C2HgTi2 (P4mm, #99) (uniaxial strain ε = +0.75% along [110]) was studied in DFT (PBE), where its volume equals 17 Å³ per atom.
GaInSe6Y2 (P-6m2, #187) (P = 6 GPa) was studied in DFT (PBEsol), where its unit-cell parameter a equals 4.301 Å, its c lattice constant equals 15.50 Å, its density equals 5.592 g/cm³, its ⟨d_NN⟩ equals 2.575 Å, its shortest bond length from Ga to its first coordination sphere equals 2.462 Å and its first-shell Ga bond distance (max.) equals 2.483 Å.
Within DFT (PBE), Li3SrGaTe4 (P-43m) is found to have a calculated band gap of 0.7 eV.
Within rVV10, SnPbGe2Se4 (Pm) (+2.25% biaxial strain in the (001) plane) is found to have a first-shell Se bond distance (max.) of 3.508 Å and a strain component in the direction normal to (001) of -1.253 %.
Within HSE06@PBE, AlAs2Ga2P (P3m1, #156) (under biaxial strain of -0.75% in the (11-20) plane) is found to have a calculated smallest direct gap of 1.921 eV.
Within rev-vdW-DF2, SeI2 (P42/mnm) is found to have a direction-averaged hole mass m_h (harmonic mean) of 0.862 m₀, an elastic constant C11 of 13.57 GPa, an elastic constant C12 of 12.43 GPa, an elastic constant C13 of 3.77 GPa and an elastic constant C33 of 47.77 GPa.
MoN3TiZr (P3m1, #156) was studied in DFT (PBE) (remark: doubtful: it includes the strain energy of another functional's geometry), where its formation energy equals -1.2 eV per atom.
Within PET-MAD-S 1.6 (machine-learned potential), Ca3P4SrZn2 (Amm2, #38) is found to have a bulk modulus B_0 of 42 GPa.
Within DFT (r2SCAN), Cu3InO7Sr2 (Pmmm, #47) (P = 2 GPa) is found to have a volume of 12 Å³ per atom.
Within CHGNet 0.3.0 (machine-learned potential), MnP-type NiSi (uniaxial strain ε = +2.4% along [001]) (remark: doubtful: it relaxed to a cell whose proportions differ from the given one's by over 8%) is found to have a volume of 12 Å³ per atom. Measurements on unstrained NiSi (Pnma) find a volume of 12.15 Å³/atom (diffraction).
La-123 (Ba2Cu3LaO7) (under uniaxial strain of -3% in the [001] direction, other dimensions fixed) was studied in DFT (PBE), where its E_strain equals 6.871 meV/atom and its axial stress under uniaxial loading (tensile positive) equals -5.127 GPa.
Within MACE-MPA-0 (machine-learned potential), ordered Sc0.75Al0.25N (C2/m, #12) (remark: without LO-TO splitting) is found to have a highest optical phonon frequency at Γ of 642 cm-1.
Cs2Sn2Br3I3 (Pmmm) (+1.5% biaxial strain in the (001) plane) was studied in MACE-MPA-0+D3(BJ) (machine-learned potential), where its volume equals 44 Å³ per atom.
Within DFT (PBEsol), BaO6SrTi2 (Amm2, #38) is found to have a formation energy of -3.2 eV per atom.
Within PET-OMAD-S (machine-learned potential), Ge3N8SiSn2 (Cm, #8) (under biaxial strain of +1% in the (001) plane) is found to have an E_strain of 3.233 meV/atom and a mean in-plane stress σ_∥ (positive = tensile) of 4.615 GPa.
Mg3SnSe2Te2 (Pmmm) (+0.75% uniaxial strain along [001]) was studied in DFT (PBEsol), where its electronic DOS in a window of about ±0.2 eV centered on the Fermi energy equals 0.069 states/eV per atom, its E_strain equals 0.339 meV/atom and its axial stress under uniaxial loading (tensile positive) equals 0.590 GPa.
Ga4SbAs3 (P-43m) was studied in DFT (PBE), where its volume equals 25 Å³ per atom.
GeMgN2 (P3m1, #156) was studied in PBE+D3(BJ), where its calculated band gap equals 0.3 eV. In experiments on GeMgN2 (Pna21), the band gap is 4.28 eV (film, optical transmittance).
rutile O2Ti (P42/mnm, #136) (under biaxial strain of -1.5% in the (100) plane) was studied in PET-MAD-S 1.6 (machine-learned potential), where its volume equals 10 Å³ per atom. When unstrained O2Ti (P42/mnm) is measured, the volume is 10.41 Å³/atom (diffraction).
pyrite-type CdS2 (Pa-3) was studied in rSCAN, where its volume equals 21 Å³ per atom.
Within DFT-LDA, S3W (P-421m, #113) is found to have a density of 4.728 g/cm³, a ⟨d_NN⟩ of 2.222 Å, a unit-cell parameter a of 9.167 Å, a c lattice constant of 4.682 Å and an avg. 1NN shell distance (S site) of 2.291 Å.
Within PET-OMat-S (machine-learned potential), AlTiW (P-6m2, #187) (P = 7.5 GPa) is found to have a volume of 15 Å³ per atom.
2H-Si was studied in DFT (PBE), where its unit-cell parameter a equals 3.850 Å, its c lattice constant equals 6.363 Å, its density equals 2.283 g/cm³ and its ⟨d_NN⟩ equals 2.363 Å. When it is measured, a = 3.8, c = 6.28 Å (Si(IV), hexagonal hP4, 293 K, metastable phase). When Si (phase not stated) is measured, the density is 2.33 g/cm³ (p+ diffused layer).
Within DFT (PBE), ZnCdTe2 (P3m1) (-1.5% uniaxial strain along [11-20]) is found to have an average electron effective mass of 0.06 m₀.
fcc Co was studied in DFT-LDA, where its volume equals 10 Å³ per atom. In the lab, it shows a volume of 11.17 Å³/atom (diffraction).
Cu2NiI6O18 (P-1) was studied in PBE+U, where its highest spin magnetic moment among all atomic sites equals 1.790 μ_B.
Within GW (G₀W₀@PBE), ordered AlP0.5As0.5 (R3m, #160) is found to have a calculated band gap of 2.1 eV.
Within rev-vdW-DF2, CGe2SnTi2 (P3m1, #156) is found to have an electronic DOS in a window of about ±0.2 eV centered on the Fermi energy of 0.564 states/eV per atom.
FeGeSi (Ima2, #46) (ferromagnetic (001) planes stacked antiferromagnetically) was studied in DFT (PBE), where its net magnetization equals 0.0 μB/atom.
Within DFT-LDA, orthorhombic tridymite (O2Si) (C2221, #20) (uniaxial strain ε = -4.5% along [010]) is found to have a calculated band gap of 5.6 eV. As measured, unstrained O2Si (phase not stated) has a band gap of 9.0 eV (300 K).
MnP-type AsFe (Pnma, #62) (P = 20 GPa) was studied in DFT (PBE), where its volume equals 12 Å³ per atom. As measured, AsFe (Pnma) at ambient pressure has a volume of 13.81 Å³/atom (diffraction).
Within MACE-MPA-0 (machine-learned potential), Sc2TiBiO6 (R3) (remark: without LO-TO splitting) is found to have a highest optical phonon frequency at Γ of 563 cm-1.